Calculated properties

At the optB88-vdW level, NbRh3 [Pm-3m] shows a shear modulus (isotropic average) of 146 GPa, a polycrystalline Young's modulus E of 367 GPa, an effective isotropic Poisson ratio of 0.260, an elastic constant C11 of 401 GPa, an elastic constant C12 of 182 GPa and an elastic constant C13 of 182 GPa. According to HSEsol, NASICON-type RbTi2(PO4)3 has a cell volume per atom of 12.9 A^3/atom. As measured, it has a volume of 12.97 Å³/atom (295 K, diffraction). At the r²SCAN0 level, tetragonal Th3Si2 [P4/mbm] shows a ΔH_f of -0.80 eV/atom. In the lab, it shows a formation enthalpy of -284.9 kJ/mol, or -0.5906 eV/atom (tetragonal, 298 K). At the DFT-PBEsol level, auricupride (Cu3Au) shows a P-wave velocity of 4.43 km s⁻¹, a speed of sound (shear) of 2.12 km s⁻¹ and a Debye temperature of 300 K. When it is measured, the Debye temperature is 285 K (ordered L1_2, calorimetric). According to r²SCAN+D4, CrCl3 [C2/m] has a cell volume per atom of 22.5 A^3/atom. Experiment gives CrCl3 (P3212) a volume of 22.60 Å³/atom (diffraction). According to revTPSS, tetragonal CsAuI3 perovskite has a ΔH_f of -0.71 eV/atom. At the revPBE+D3 level, scheelite-type LiGdF4 shows a spin moment at the Gd site of 6.83 Bohr magnetons. According to rVV10, monoclinic CuF2 [P21/c] (remark: in its own antiferromagnetic order) has a net magnetization of 0.00 Bohr magnetons per atom. At the SCAN level, tongbaite (Cr3C2) shows a lattice constant a of 5.537 angstrom, a length of lattice vector b of 2.785 angstrom and a c of 11.454 angstrom. As measured, it has a = 5.54, b = 2.833, c = 11.494 Å (diffraction, on the paper's own axes). According to r²SCANh, kagome Fe3Sn2 [R-3m] has a cell volume per atom of 16.9 A^3/atom. According to DFT-PBEsol, ferroelectric LiTaO3 [R3c] has a lattice constant a of 5.140 angstrom and a c of 13.772 angstrom. When LiTaO3 (R3c) is measured, a = 5.151, c = 13.775 Å (synchrotron powder X-ray diffraction). According to r²SCAN+rVV10, zircon-type YVO4 (remark: the highest polar mode's) has a transverse optical phonon frequency at the Γ point of 828 1/cm. At the PBE+U level, Mn7SiO12 [I41/acd] shows a cell volume per atom of 11.0 A^3/atom. In experiments on Mn7SiO12 (I41/acd), the volume is 10.19 Å³/atom (diffraction). At the LAK level, α-Sr3(PO4)2 shows a computed direct band gap of 6.61 eV. At the r²SCANh level, CsBa2SnS4Cl [P21/c] (on the r2SCAN+rVV10 structure) shows a computed bandgap of 3.79 eV. In the lab, CsBa2SnS4Cl (α, monoclinic) shows a band gap of 2.6 eV. At the DFT-HSE06 level, ZnAs2 [P21/c] shows a cell volume per atom of 23.5 A^3/atom. Experiment gives it a volume of 23.29 Å³/atom (diffraction). At the RPBE level, perovskite KZnF3 [Pm-3m] shows a lattice constant a of 4.209 angstrom. When KZnF3 (Pm-3m) is measured, a = 4.06 Å (perovskite, cubic perovskite cell). At the r²SCAN0 level, orthorhombic LaGaO3 [Pnma] shows a lattice constant a of 5.464 angstrom, a length of lattice vector b of 7.730 angstrom and a c of 5.490 angstrom. When it is measured, a = 5.493 Å (powder XRD, on the paper's own axes). At the revPBE+D3 level, orthorhombic K2CrO4 [Pnma] shows a cell volume per atom of 17.3 A^3/atom. When it is measured, the volume is 16.84 Å³/atom (diffraction). At the PBE0 level, eskolaite (Cr2O3) shows a cell volume per atom of 9.6 A^3/atom. Experiment gives it a volume of 9.64 Å³/atom (diffraction). At the HSEsol level, clinopyroxene CaMgSi2O6 shows a computed bandgap of 7.03 eV. According to PBEsol+U, spinel CdCr2O4 [Fd-3m] (remark: on the crystal relaxed again in that, with a U of 2.8 eV on Cr) has a static dielectric constant κ of 10.6. At the BLYP level, double perovskite Ba2YTaO6 [Fm-3m] shows a ΔH_f of -3.31 eV/atom. According to r²SCAN0, Zr2SnC MAX phase [P63/mmc] has a lattice constant a of 3.351 angstrom and a c of 14.653 angstrom. In experiments on it, a = 3.36, c = 14.6 Å.